Calculated properties

## Ca2PI (space group R-3m, rhombohedral)
DFT (PBEsol) results
lattice constant a: 4.248 Å
lattice constant c: 21.99 Å
density: 3.451 g/cm³
mean distance to the nearest neighbour: 2.953 Å
experiment: a = 4.31, c = 22.19 Å (diffraction)

## rubidium (Rb) (space group Im-3m, cubic), at 2 GPa
DFT (PBEsol) results
lattice constant a: 4.946 Å
density: 2.345 g/cm³
mean distance to the nearest neighbour: 4.284 Å
shortest distance from Rb to its first shell of neighbours: 4.284 Å
longest distance from Rb to its first shell of neighbours: 4.284 Å
change in volume: -29.96 %
experiment: Rb (Im-3m) at ambient pressure: density 1.52 g/cm³ (293 K); Rb (bcc, Im-3m) at ambient pressure: a = 5.699 Å (298 K)

## D022-Ga3Ti, -0.5% biaxial strain in the (001) plane
DFT (PBEsol) results
lattice constant a: 3.727 Å
lattice constant c: 8.698 Å
density: 7.067 g/cm³
mean distance to the nearest neighbour: 2.635 Å
shortest distance from Ga to its first shell of neighbours: 2.635 Å
longest distance from Ga to its first shell of neighbours: 2.864 Å
experiment: unstrained Ga3Ti (D022, I4/mmm): a = 3.789, c = 8.734 Å

## ZrSiC2 (space group R3m), at 5 GPa
r2SCAN meta-GGA results
lattice constant a: 3.273 Å
lattice constant c: 16.78 Å
density: 4.586 g/cm³
mean distance to the nearest neighbour: 1.956 Å
shortest distance from Si to its first shell of neighbours: 1.875 Å
longest distance from Si to its first shell of neighbours: 1.971 Å

## CdBeSSe (space group P3m1, trigonal), -2.4% biaxial strain in the (0001) plane
DFT (PBEsol) results
lattice constant a: 3.707 Å
lattice constant c: 6.664 Å
density: 4.868 g/cm³
mean distance to the nearest neighbour: 2.270 Å
shortest distance from Be to its first shell of neighbours: 2.191 Å
longest distance from Be to its first shell of neighbours: 2.224 Å

## germanium-I, at 1 GPa
DFT (PBEsol) results
lattice constant a: 5.644 Å
density: 5.366 g/cm³
mean distance to the nearest neighbour: 2.444 Å
shortest distance from Ge to its first shell of neighbours: 2.444 Å
longest distance from Ge to its first shell of neighbours: 2.444 Å
change in volume: -1.432 %
experiment: Ge (diamond, Fd-3m) at ambient pressure: a = 5.658 Å (table headed low temperature), density 5.36 g/cm³ (293 K)

## rock-salt CsCl (space group Fm-3m)
DFT (PBEsol) results
lattice constant a: 6.902 Å
density: 3.401 g/cm³
mean distance to the nearest neighbour: 3.451 Å
experiment: a = 7.11 Å (β (B1, rock-salt), high-temperature phase, above 730 K), density 3.23 g/cm³ (halite type, high-temperature phase)

## gallium aluminum phosphide GaAlP2 (space group P-4m2, tetragonal)
DFT (PBEsol) results
lattice constant a: 3.857 Å
lattice constant c: 5.447 Å
density: 3.251 g/cm³
mean distance to the nearest neighbour: 2.361 Å
shortest distance from P to its first shell of neighbours: 2.360 Å
longest distance from P to its first shell of neighbours: 2.361 Å

## B3 beryllium sulfide
DFT (PBEsol) results
lattice constant a: 4.841 Å
density: 2.405 g/cm³
mean distance to the nearest neighbour: 2.096 Å
mean distance from S to its 4 nearest neighbours: 2.096 Å
experiment: a = 4.853 Å (zincblende), density 2.36 g/cm³ (ZnS type)

## C15 W2Hf
DFT (PBEsol) results
lattice constant a: 7.543 Å
density: 16.91 g/cm³
mean distance to the nearest neighbour: 2.820 Å
experiment: a = 7.571 Å (diffraction), density 16.8 g/cm³ (approximate)

## zinc-blende copper(I) chloride
DFT (PBEsol) results
lattice constant a: 5.296 Å
density: 4.427 g/cm³
mean distance to the nearest neighbour: 2.293 Å
mean distance from Cl to its 4 nearest neighbours: 2.293 Å
experiment: a = 5.42 Å (ZnS type), density 4.14 g/cm³ (γ, zincblende)

## breithauptite (NiSb) (space group P63/mmc), at 15 GPa
DFT (PBEsol) results
lattice constant a: 3.799 Å
lattice constant c: 4.911 Å
density: 9.765 g/cm³
mean distance to the nearest neighbour: 2.484 Å
shortest distance from Sb to its first shell of neighbours: 2.513 Å
longest distance from Sb to its first shell of neighbours: 2.513 Å
experiment: NiSb (NiAs type, P63/mmc) at ambient pressure: a = 3.942, c = 5.155 Å; NiSb (hexagonal, P63/mmc) at ambient pressure: density 8.74 g/cm³ (298 K)

## perovskite potassium magnesium fluoride
DFT (PBEsol) results
lattice constant a: 3.992 Å
density: 3.144 g/cm³
mean distance to the nearest neighbour: 2.161 Å
shortest distance from Mg to its first shell of neighbours: 1.996 Å
longest distance from Mg to its first shell of neighbours: 1.996 Å
experiment: a = 3.973 Å (perovskite, pseudocubic one-formula cell), density 3.15 g/cm³ (perovskite, single crystal, 293 K, bulk density)

## alpha-Ti (space group P63/mmc)
DFT (PBEsol) results
lattice constant a: 2.902 Å
lattice constant c: 4.586 Å
density: 4.752 g/cm³
mean distance to the nearest neighbour: 2.840 Å
shortest distance from Ti to its first shell of neighbours: 2.840 Å
longest distance from Ti to its first shell of neighbours: 2.902 Å
experiment: a = 2.95, c = 4.67 Å (hcp), density 4.51 g/cm³ (hex)

## cesium silver bismuth bromide double perovskite, at 3 GPa
r2SCAN meta-GGA results
lattice constant a: 10.99 Å
density: 5.307 g/cm³
mean distance to the nearest neighbour: 2.949 Å
shortest distance from Br to its first shell of neighbours: 2.703 Å
longest distance from Br to its first shell of neighbours: 2.795 Å
change in volume: -8.877 %
experiment: Cs2AgBiBr6 (cubic double perovskite, Fm-3m) at ambient pressure: a = 11.27 Å (single crystal, single-crystal X-ray diffraction)

## Nb2SC MAX phase (space group P63/mmc)
DFT (PBEsol) results
lattice constant a: 3.268 Å
lattice constant c: 11.56 Å
density: 7.139 g/cm³
mean distance to the nearest neighbour: 2.291 Å
experiment: a = 3.279, c = 11.49 Å (293 K, powder XRD)

## tantalum vanadium carbide Ta3VC2 (space group P3m1, trigonal)
r2SCAN meta-GGA results
lattice constant a: 3.067 Å
lattice constant c: 9.655 Å
density: 13.04 g/cm³
mean distance to the nearest neighbour: 2.142 Å

## WC-type niobium nitride (space group P-6m2, hexagonal), +1% biaxial strain in the (11-20) plane
DFT (PBEsol) results
lattice constant a: 2.953 Å
lattice constant c: 2.885 Å
density: 8.214 g/cm³
mean distance to the nearest neighbour: 2.224 Å
shortest distance from N to its first shell of neighbours: 2.224 Å
longest distance from N to its first shell of neighbours: 2.236 Å
experiment: unstrained NbN (WC type, P-6m2): a = 2.95, c = 2.772 Å (N-deficient, NbN0.80-NbN0.90); unstrained NbN (δ, cubic, B1 (rock-salt), Fm-3m): density 8.47 g/cm³ (calculated from X-ray lattice constants)

## ScAuO2 (space group P63/mmc)
DFT (PBEsol) results
lattice constant a: 3.213 Å
lattice constant c: 12.13 Å
density: 8.392 g/cm³
mean distance to the nearest neighbour: 2.053 Å

## SiGe (space group P-6m2, hexagonal)
r2SCAN meta-GGA results
lattice constant a: 3.907 Å
lattice constant c: 6.451 Å
density: 3.923 g/cm³
mean distance to the nearest neighbour: 2.381 Å

## rhombohedral sodium azide, at 6 GPa
r2SCAN meta-GGA results
lattice constant a: 3.330 Å
lattice constant c: 15.21 Å
density: 2.218 g/cm³
mean distance to the nearest neighbour: 1.469 Å
shortest distance from Na to its first shell of neighbours: 2.355 Å
longest distance from Na to its first shell of neighbours: 2.355 Å
experiment: NaN3 (F5_1 type, R-3m) at ambient pressure: a = 3.64, c = 15.2 Å; NaN3 (R-3m) at ambient pressure: density 1.85 g/cm³ (298 K)

## B2AsSb (space group P-4m2, tetragonal), +1.2% biaxial strain in the (001) plane
DFT (PBEsol) results
lattice constant a: 3.574 Å
lattice constant c: 4.982 Å
density: 5.697 g/cm³
mean distance to the nearest neighbour: 2.151 Å
shortest distance from B to its first shell of neighbours: 2.122 Å
longest distance from B to its first shell of neighbours: 2.237 Å

## B2 AuZn (space group Pm-3m)
DFT (PBEsol) results
lattice constant a: 3.128 Å
density: 14.23 g/cm³
mean distance to the nearest neighbour: 2.709 Å
shortest distance from Zn to its first shell of neighbours: 2.709 Å
longest distance from Zn to its first shell of neighbours: 2.709 Å
experiment: a = 3.146 Å (B2 (CsCl type))

## HfSiC2 (space group R3m, rhombohedral), -1% uniaxial strain along [0001]
r2SCAN meta-GGA results
lattice constant a: 3.308 Å
lattice constant c: 16.51 Å
density: 7.345 g/cm³
mean distance to the nearest neighbour: 1.959 Å
shortest distance from Hf to its first shell of neighbours: 2.093 Å
longest distance from Hf to its first shell of neighbours: 2.196 Å

## delta-Ni2Al3
DFT (PBEsol) results
lattice constant a: 4.003 Å
lattice constant c: 4.860 Å
density: 4.883 g/cm³
mean distance to the nearest neighbour: 2.417 Å
experiment: a = 4.04 Å (δ, hP5), density 4.76 g/cm³ (hexagonal)

## defect chalcopyrite ZnGa2S4 (space group I-4)
DFT (PBEsol) results
lattice constant a: 5.255 Å
lattice constant c: 10.32 Å
density: 3.880 g/cm³
experiment: a = 5.274, c = 10.44 Å (defect chalcopyrite, 298 K, structure uncertain), density 3.8 g/cm³ (thiogallate)

## BaBi3 (space group Pm-3m)
DFT (PBEsol) results
lattice constant a: 5.058 Å
density: 9.807 g/cm³
mean distance to the nearest neighbour: 3.577 Å

## magnesium zinc oxide Mg3ZnO4 (space group P4/mmm, tetragonal)
DFT (PBEsol) results
lattice constant a: 2.992 Å
lattice constant c: 8.452 Å
density: 4.439 g/cm³
mean distance to the nearest neighbour: 2.104 Å
shortest distance from O to its first shell of neighbours: 2.094 Å
longest distance from O to its first shell of neighbours: 2.132 Å

## CdAs2 (space group I4122), -2.4% biaxial strain in the (001) plane
DFT (PBEsol) results
lattice constant a: 7.766 Å
lattice constant c: 4.776 Å
density: 6.047 g/cm³
mean distance to the nearest neighbour: 2.528 Å
shortest distance from As to its first shell of neighbours: 2.454 Å
longest distance from As to its first shell of neighbours: 2.675 Å
experiment: unstrained CdAs2 (tetragonal, I4122): a = 7.954, c = 4.678 Å (300 K), density 5.88 g/cm³

## zirconium tantalum carbide ZrTa2C3 (space group P-3m1, trigonal)
r2SCAN meta-GGA results
lattice constant a: 3.210 Å
lattice constant c: 7.877 Å
density: 11.56 g/cm³
mean distance to the nearest neighbour: 2.254 Å

## beta-brass (ZnCu) (space group Pm-3m, cubic)
DFT (PBEsol) results
lattice constant a: 2.906 Å
density: 8.722 g/cm³
mean distance to the nearest neighbour: 2.517 Å
experiment: a = 2.946 Å (CsCl type), density 8.32 g/cm³ (zhanghengite, calculated from X-ray cell)

## gamma-titanium aluminide, at 4 GPa
DFT (PBEsol) results
lattice constant a: 2.766 Å
lattice constant c: 3.996 Å
density: 4.066 g/cm³
mean distance to the nearest neighbour: 2.766 Å
shortest distance from Al to its first shell of neighbours: 2.766 Å
longest distance from Al to its first shell of neighbours: 2.796 Å
experiment: TiAl (tetragonal P4/mmm): a = 2.826, c = 4.074 Å (phase in multiphase Dy-doped Ti-Al alloy, XRD Rietveld refinement); TiAl (γ, P4/mmm) at ambient pressure: density 3.7 g/cm³